Computed values

[PBE] Au: density of electronic states g(E) within roughly 0.2 eV on either side of the Fermi level = 0.294 states/eV per atom, mean magnitude of the group velocity on the Fermi surface = 13.23 10⁵ m/s, Hill-averaged shear modulus G_H = 19.25 GPa, E_Hill = 55.20 GPa, elastic stiffness c11 = 153.5 GPa, elastic stiffness c12 = 131.2 GPa [lab value: shear modulus 28 GPa (fcc, polycrystal), Young's modulus 82.7 GPa (fcc), C11 201.6 GPa (single crystal, 0 K), C12 163.1 GPa (fcc, 300 K)]
[PBEsol] ordered Mg0.25Zn0.75S (Pm-3m, No. 221), under 5 GPa (remark: doubtful): density of electronic states g(E) within roughly 0.2 eV on either side of the Fermi level = 0.088 states/eV per atom
[PBEsol] InP (P4/mmm, No. 123) (remark: doubtful): density of electronic states g(E) within roughly 0.2 eV on either side of the Fermi level = 0.496 states/eV per atom, mean magnitude of the group velocity on the Fermi surface = 10.65 10⁵ m/s
[WC] rocksalt AgF (remark: doubtful): density of electronic states g(E) within roughly 0.2 eV on either side of the Fermi level = 0.227 states/eV per atom